Computed values

compound & space group & case & measured & theory & remark & result \\
\hline
Co3Al2 & R-3m & - & - & MACE-MPA-0 (machine-learned potential) & without LO-TO splitting & top zone-centre optical mode 349 cm⁻¹ \\
HgCdC4N4S4 & I-4 & -3% [100] uniaxial strain & - & r2SCAN & - & E(ε) − E(0) 1.195 meV atom⁻¹; uniaxial stress (tension positive) -0.636 GPa \\
Zn2Ge2P3Sb & C2 & -3.6% uniaxial strain along [010], other dimensions held & - & PET-MAD-S 1.6 (machine-learned potential) & - & lowest Γ-point phonon frequency excluding acoustic modes (imaginary reported as negative) 79.41 cm⁻¹ \\
CaPtSi2 & P6_3/mmc & - & - & PBEsol & - & lowest Γ-point phonon frequency excluding acoustic modes (imaginary reported as negative) 55.43 cm⁻¹; phonon-limited in-plane resistivity ρab at 300 K 69.53 μΩ-cm; phonon-limited electrical resistivity ρc at 300 K 51.27 μΩ-cm; e-ph coupling constant 1.115; electron mean free path (EMFP) at 300 K 4.708 nm \\
Ag2LaYSe4 & P2/m & - & - & r2SCAN & doubtful & CBM effective mass 0.90 m₀ \\
NiAl3 & C2/m & +1% uniaxial strain along [100] & unstrained NiAl3 (Pnma): band gap = 0 eV (metallic, no gap) & PBEsol & - & calculated energy gap 0.00 eV \\
Rh & - & - & bulk modulus = 266.5 GPa (300 K) & r2SCAN & - & bulk modulus 283 GPa \\
Rh3Al5 & Cmm2 & - & - & WC & - & density of states within about 0.2 eV of the Fermi energy 0.412 states/eV per atom \\
Hg2Zn6S5Se3 & P3m1 & - & - & HSE06 & - & calculated energy gap 0.88 eV \\
TlAsSe2 & R3m & - & TlAsSe2 (P21/c): volume = 27.29 Å³/atom (293 K, diffraction) & MACE-MPA-0 (machine-learned potential) & - & average volume per atom 26.8 A^3/atom \\
Hf2ZrCrN2 & Amm2 & - & - & LDA & - & net spin moment 0.13 Bohr magnetons per atom \\
BaPtZnIn & R3m & - & - & MS-B86bl & doubtful: it includes the strain energy of another functional's geometry & formation energy per atom -0.55 eV/atom \\
CsNaAuBi & Ama2 & - & - & PET-OMAD-S (machine-learned potential) & - & bulk modulus 16 GPa \\
Sr2RuAlO6 & Fm-3m & - & - & PBEsol & not the ground state & second-order elastic constant C44 112.1 GPa; largest single-site spin moment (m_max) 1.299 μB; Hill-averaged Poisson ratio 0.251; polycrystalline longitudinal sound velocity 7.335 km s⁻¹; polycrystalline shear wave velocity 4.231 km s⁻¹; Debye temperature derived from elastic moduli 623.9 K \\
PbMoF6 & R-3m & fixed BaMoF6 cell & - & HSE06 & - & largest single-site spin moment (m_max) 1.308 μB \\
Hf3SnO8 & P-43m & - & - & LDA & - & calculated energy gap 3.98 eV \\
BaCa2LaAu & P4/mmm & - & - & optB88-vdW & doubtful: it includes the strain energy of another functional's geometry & formation energy per atom -0.31 eV/atom \\
Sc3Ni6ZnIn2 & Immm & - & - & HISS & - & average volume per atom 14.5 A^3/atom \\
BSe & R-3m & fixed BS cell & - & DD-r2SCANH & doubtful: a control may not isolate what it is meant to, or may not be quite as described & calculated energy gap 2.90 eV \\
Ba2BiSbO6 & R-3 & biaxial ε∥ = -1%, (0001) plane & - & HSE06 & - & calculated energy gap 2.86 eV \\
ScO2 & C2/m & +1.5% [100] uniaxial strain & - & BLYP & - & average volume per atom 11.2 A^3/atom \\
NbTe2 & R3m & - & - & r2SCAN+D3(BJ) & - & lowest Γ-point phonon frequency excluding acoustic modes (imaginary reported as negative) 100.7 cm⁻¹ \\
Au3Cu & Pm-3m & -3% uniaxial strain along [111] & - & HSE06 & without LO-TO splitting & top zone-centre optical mode 163 cm⁻¹ \\
Ag2ZnPbSe4 & I-4 & - & - & rMS-RPBEl & - & formation energy per atom -0.20 eV/atom \\
InGa3PSb3 & P3m1 & - & - & PET-OMAD-S (machine-learned potential) & - & formation energy per atom -0.09 eV/atom \\
Sr2Pd2Mn2Si3Ge & C2 & - & - & r2SCAN & - & net spin moment 0.71 Bohr magnetons per atom \\
Al5N2AsSb2 & R3m & - & - & PBEsol & without LO-TO splitting & top zone-centre optical mode 676 cm⁻¹ \\
alpha-Li3BN2 & - & - & - & SOGGA & - & lowest Γ-point phonon frequency excluding acoustic modes (imaginary reported as negative) 119.8 cm⁻¹ \\
TiNiAl & P63/mmc & - & - & MACE-MPA-0 (machine-learned potential) & - & formation energy per atom -0.52 eV/atom \\
In2Ga3AlSb6 & Pmm2 & - & - & r2SCAN & - & formation energy per atom -0.23 eV/atom \\
K2NiF4-type Ca2SiO4 & - & - & Ca2SiO4 (larnite): refractive index = 1.715 (at 589 nm, single tabulated value); Ca2SiO4 (β, P21/c): size of the birefringence = 0.016 & r2SCAN+D4 & - & lowest Γ-point phonon frequency excluding acoustic modes (imaginary reported as negative) 204.5 cm⁻¹; ⟨ε∞⟩ 3.499; directionally averaged long-wavelength refractive index 1.871; optical anisotropy Δn (ne − no) 0.006 \\
La3YO & Pm-3m & at 2 GPa & - & SCAN+rVV10 & - & calculated energy gap 0.00 eV \\